Simulation summary

* triclinic Co₃O₉SeH₄ [P1, no. 1]: r2SCAN+U largest atomic moment 2.56 μB, magnetisation 0.00 T, lead of parallel spins over the best other order -2 meV per magnetic atom
* orthorhombic RhNiCr [Pmma, no. 51]: r2SCAN largest atomic moment 2.78 μB, magnetisation 0.00 T, size of the spin polarisation at Fermi level 0.0 %, lead of parallel spins over the best other order -133 meV per magnetic atom
* trigonal Gd₄C₂OF₂ [P-3m1, no. 164]: r2SCAN+rVV10 largest atomic moment 6.93 μB, magnetisation 2.26 T, size of the spin polarisation at Fermi level 100 %, lead of parallel spins over the best other order 0.0 meV per magnetic atom
* monoclinic CoSr₂TeO₆ [P2₁/c, no. 14]: r2SCAN largest atomic moment 2.53 μB, magnetisation 0.00 T; vs experiment: ordered moment 2.25 μB (for Co, 4 K, neutron powder diffraction)
* triclinic WFeHg₂O₆ [P-1, no. 2]: r2SCAN+U largest atomic moment 3.98 μB, magnetisation 0.00 T, lead of parallel spins over the best other order -28 meV per magnetic atom
* V9O10 [P-1]: r2SCAN+U largest atomic moment 2.15 μB, magnetisation 0.00 T, lead of parallel spins over the best other order -239.6 meV per magnetic atom
* orthorhombic MnNiLiO₄ [Imma, no. 74]: r2SCAN largest atomic moment 2.49 μB, magnetisation 0.18 T, lead of parallel spins over the best other order -6 meV per magnetic atom
* orthorhombic CuCsF₃ [Cmcm, no. 63]: r2SCAN (remark: the magnetic order is undecided) largest atomic moment 0.77 μB, magnetisation 0.13 T, lead of parallel spins over the best other order 0.0 meV per magnetic atom
* Mn2TeO6 [P2]: r2SCAN+U largest atomic moment 4.28 μB, magnetisation 0.87 T, lead of parallel spins over the best other order 2 meV per magnetic atom
* monoclinic VCdF₄ [P2₁/c, no. 14]: r2SCAN+U (remark: the magnetic order is undecided) largest atomic moment 2.28 μB, magnetisation 0.42 T, lead of parallel spins over the best other order 0.0 meV per magnetic atom
* orthorhombic Cr₃MnO₆ [Ibca, no. 73]: r2SCAN largest atomic moment 3.31 μB, magnetisation 0.81 T, lead of parallel spins over the best other order -19 meV per magnetic atom
* cubic Cs₈I₇ [Fm-3m, no. 225]: r2SCAN largest atomic moment 0.02 μB
* tetragonal Fe₂NiO₂F₄ [P4₂/mnm, no. 136]: r2SCAN+U largest atomic moment 3.91 μB, magnetisation 0.00 T, lead of parallel spins over the best other order -75.9 meV per magnetic atom
* NiMnS2 [P-3m1]: r2SCAN largest atomic moment 4.16 μB, magnetisation 0.57 T, lead of parallel spins over the best other order 44 meV per magnetic atom
* Ag2ReI6 [I4/mmm]: r2SCAN+rVV10 largest atomic moment 2.03 μB, magnetisation 0.00 T, lead of parallel spins over the best other order -20 meV per magnetic atom
* FeCr2O4 [Fd-3m]: PBE largest atomic moment 3.10 μB, magnetisation 0.32 T, size of the spin polarisation at Fermi level 100 %, lead of parallel spins over the best other order -125 meV per magnetic atom; vs experiment: saturation moment per atom 0.12 μB (spinel, 4.2 K, at 10 kOe)